DFT results

According to MACE-MPA-0 (machine-learned potential), a neutral O monovacancy (site 2 of 6) in Cd1 O2 Sn1 (space group Pm, #6) (24-atom supercell, elemental reference states) (remark: doubtful: it includes the strain energy of another functional's geometry) has a ΔE_f of 2.98 eV. At the r²SCAN+D4 level, Sr4Au3Bi (space group I4/mmm) shows a DOS within ~0.4 eV of E_F of 0.484 states/eV per atom. At the rSCAN level, a Nb-on-Sn substitution in Co1 Sn2 (space group I4/mcm, #140) (x_Nb = 25%) shows a DOS within ~0.4 eV of E_F of 0.631 states/eV per atom. At the PBEsol+DMFT level, a Cd-on-In substitution in CsCl-type RhIn (1 out of 16) shows a largest long-lived d-shell local moment in the paramagnetic state of 0.068 μ_B and a maximum instantaneous local moment of a d shell of 1.143 μ_B. According to HSE06+D3(BJ), Sb2 Se2 Te1 (space group R3m, #160) has a calculated largest energy gap near the Fermi level of 0.564 eV and a calculated ε(lowest unoccupied) − ε(highest occupied) of 0.564 eV. According to DFT (PBEsol), CuAgSnS2Se (space group P21) has a cell volume per atom of 22.5 Å^3/atom. According to r2SCAN meta-GGA, a neutral S monovacancy (5-fold site) in S8 Sc6 Zr1 (space group Fm-3m, #225) (30-atom supercell, elemental reference states) has a ΔE_f of 4.29 eV. At the HSE03 level, a neutral In monovacancy in Au2 Co1 In1 Pd1 (space group P3m1, #156) (30-atom supercell) shows a DOS within ~0.4 eV of E_F of 0.376 states/eV per atom, a spin polarization P close to the Fermi level of -0.30 %, a total magnetic moment per cell of 0.343 μ_B and a maximum site-projected spin moment of 2.234 μ_B. At the DFT-LDA level, a neutral In monovacancy (next to 3 N and 1 P) in Al2 In4 N3 P3 (space group Cm, #8) (36-atom supercell, elemental reference states) (remark: doubtful: it includes the strain energy of another functional's geometry) shows a ΔE_f of 2.92 eV. At the r2SCAN meta-GGA level, Cd2 P2 Ra1 (space group I4/mmm, #139) shows a cell volume per atom of 25.8 Å^3/atom. According to r2SCAN meta-GGA, P substituting for As in Ni7GaAs2 (space group I4/mmm) (1 in 10) has a substitution energy of -0.97 eV. According to TM, γ-CsPbI3 (space group Pnma) (remark: doubtful: it includes the strain energy of another functional's geometry) has an enthalpy of formation of -1.26 eV atom⁻¹. Experiment gives CsPbI3 (Pnma) a formation enthalpy of -538.9 kJ/mol (solution calorimetry in DMSO). According to WC, Cs4 H1 I1 Te1 (space group I4mm, #107) (remark: doubtful: it includes the strain energy of another functional's geometry) has an enthalpy of formation of -1.19 eV atom⁻¹. At the PBEsol+DMFT level, neutral H in an interstitial position in O6 Ta2 V1 (space group P-31m, #162) (27-atom supercell) shows a largest long-lived d-shell local moment in the paramagnetic state of 2.961 μ_B and a maximum instantaneous local moment of a d shell of 3.048 μ_B. At the DFT (PBEsol) level, Co1 Ga1 Hg1 Rh1 (space group F-43m, #216) shows a calculated band gap of 0.00 eV. At the HSE06 hybrid DFT level, a (0 0 1)-oriented O4 Si1 Sr2 surface (space group Fddd, #70) (9.7 Å thick layer) shows a ⟨d_NN⟩ of 1.870 Å, a geometric slab thickness excluding atomic radii of 7.979 Å and a minimum atomic pair distance r_min of 1.633 Å. At the r2SCAN meta-GGA level, a (0001)-oriented film of La1 Mg3 (thickness ≈ 8 Å, Sc substituted for the outermost La) (remark: doubtful) shows a DOS within ~0.2 eV of E_F of 0.947 states/eV per atom. According to r²SCAN+SOC, Pt4 Sc5 Sn1 (space group P4/mmm, #123) has a DOS within ~0.4 eV of E_F of 0.588 states/eV per atom. According to HSE06 hybrid DFT, a neutral In-on-Sc antisite in Sc2Pt2In (space group P4/mbm) (30-atom cell, from the pure elements) (remark: doubtful: it includes the strain energy of another functional's geometry) has a ΔE_f of 1.63 eV. At the DFT (PBEsol) level, a (0 0 1)-oriented Cu1 S4 Se4 Zr4 surface (space group F-43m, #216) (15.6 Å thick layer) shows a DOS within ~0.2 eV of E_F of 0.223 states/eV per atom. At the BEEF-vdW level, a Bi-on-Sb substitution in Ba2 Mg4 Sb1 Sn3 (space group P-4m2, #115) (1 out of 4) (remark: doubtful) shows a DOS within ~0.4 eV of E_F of 0.244 states/eV per atom. At the HSE06 hybrid DFT level, a Sn-on-Si substitution in Rh1 Si1 V6 (space group Pm-3, #200) (1 out of 4) shows a DOS within ~0.4 eV of E_F of 0.740 states/eV per atom. At the PET-MAD-S 1.6 (machine-learned potential) level, Cs1 Cu1 F3 (space group I4/mcm, #140) shows a bulk modulus B_0 of 40 GPa. At the r2SCAN meta-GGA level, the (110) surface of PdNiCu (space group I4mm) (9.4 Å film) shows a ⟨d_NN⟩ of 2.456 Å, a geometric slab thickness excluding atomic radii of 7.760 Å and a minimum atomic pair distance r_min of 2.404 Å.